crystal; space group; system; method; remark; result; experiment
CdMnNb2O7; Ima2; -; PBE+U; -; formation energy -2.54 eV per atom; -
ordered In0.5Al0.5P0.5As0.5; R3m; biaxial ε∥ = -2%, (10-10) plane; PET-MAD-S 1.6 (machine-learned potential); -; "energy relative to the unstrained cell 7.847 meV/atom; mean in-plane stress, positive in tension -2.612 GPa"; -
LuScSi2O7; C2/m; C2 configuration, 67% heteroatomic pairs; PBEsol; doubtful: a label or description may not fit the structure that was computed; energy relative to the C2 order with 100% unlike pairs 0.299 meV/atom; -
WMoN; Imma; -; PBEsol; -; volume 11.9 Å³ per atom; -
potassium tetrafluoroindate; I-4m2; -; GW (G0W0@PBE); -; calculated band gap 7.56 eV; -
Hf2ZrSiO8; P-4m2; -; PBE; -; mean electron effective mass 0.41 electron masses; -
FeSO4F; C2/c; -; r2SCAN; -; net magnetic moment 0.00 μB per atom; -
GaSbSe2Te; -; nanosheet, +3% equibiaxial in-plane strain; PBE; -; lowest optical phonon at the zone centre (negative if imaginary) -36.12 cm⁻¹; -
Pb5Ge2Si5; P3m1; P = 6 GPa; LDA; -; calculated band gap 0.00 eV; -
MoSeTe; -; nanosheet; HSEsol; doubtful; electron affinity 4.11 eV; -
beta-zinc metaphosphate; -; -1% uniaxial deformation along [100]; CHGNet 0.3.0 (machine-learned potential); -; "energy relative to the unstrained cell 0.263 meV/atom; uniaxial stress, positive in tension -0.550 GPa"; -
perovskite-type RbNbO3; Amm2; -; LDA; -; volume 12.9 Å³ per atom; volume = 13.63 Å³/atom (300 K, diffraction)
melilite-type Ba2CdGe2O7; -; -; PBE0@PBE; -; calculated band gap 5.36 eV; -
B1 magnesium oxide; -; biaxial ε∥ = +2.4%, (001) plane; SCAN; -; calculated band gap 5.31 eV; unstrained MgO (Fm-3m): band gap = 7.83 eV
antimony(III) telluride; R-3m; -; PET-OMat-S+D3(BJ) (machine-learned potential); -; elastic constant C44 21.87 GPa; -
lithium hexafluoromanganate(IV); Cmmm; -; r2SCAN; -; net magnetic moment 0.33 μB per atom; -
Ga2InP3; P3m1; -; PBEsol; -; volume 21.8 Å³ per atom; -
TaNbO5; P2_1/m; biaxial ε∥ = -4.5%, (001) plane; PBE; -; calculated smallest direct gap 2.277 eV; -
CoAgCu2Al6; P3m1; +1.6% uniaxial deformation along [0001]; PBEsol; -; volume 15.0 Å³ per atom; -
WMo6; Fmmm; biaxial ε∥ = +1.5%, (001) plane; PET-OMat-S (machine-learned potential); -; "energy relative to the unstrained cell 9.010 meV/atom; mean in-plane stress, positive in tension 5.886 GPa"; -
Mg2CdZn3O6; Pmmm; -; PBE0@PBE; -; calculated smallest direct gap 3.757 eV; -
PbNi3Mn4O12; R-3; -; PBE+U; -; largest spin moment on one atom 3.900 μB; -
ordered Li4Si0.5Ge0.5O4; Amm2; -1.6% uniaxial deformation along [010]; GLLB-SC; -; mean electron effective mass 0.72 electron masses; -
tantalum; Fm-3m; -; PBEsol; -; volume 18.2 Å³ per atom; Ta (P-421m): volume = 18.41 Å³/atom (diffraction)
Ru2Co3Ni5; P-6m2; keeping the Ru2Co3Cu5 lattice; PBE; -; net magnetic moment 0.75 μB per atom; -
GaAl2P2As; Imm2; -; revPBE; -; calculated band gap 1.59 eV; -
ordered Ga0.5Al0.5As; P3m1; -; r2SCAN; -; volume 22.9 Å³ per atom; -
β-LiAl; Fd-3m; +1% uniaxial strain along [001]; PBE+D3(BJ); -; lowest optical phonon at the zone centre (negative if imaginary) 291.1 cm⁻¹; -
MnFe2Pt3; P2/m; -; LDA; -; "density of states within about 0.2 eV of the Fermi level 0.829 states/eV per atom; spin polarisation near the Fermi level -12.99 %; largest spin moment on one atom 3.355 μB"; -
Rh2Ni3Al10; P4/mmm; biaxial ε∥ = +3%, (001) plane; PBEsol; -; strain normal to the (001) plane -1.316 %; -
CoCu; P3m1; +0.75% biaxial strain in the (0001) plane; optB88-vdW; -; volume 11.4 Å³ per atom; -
FePt2Ni; P4/mmm; -1.2% uniaxial strain along [001]; EAM (force field); -; "energy relative to the unstrained cell 0.270 meV/atom; uniaxial stress, positive in tension -0.540 GPa"; -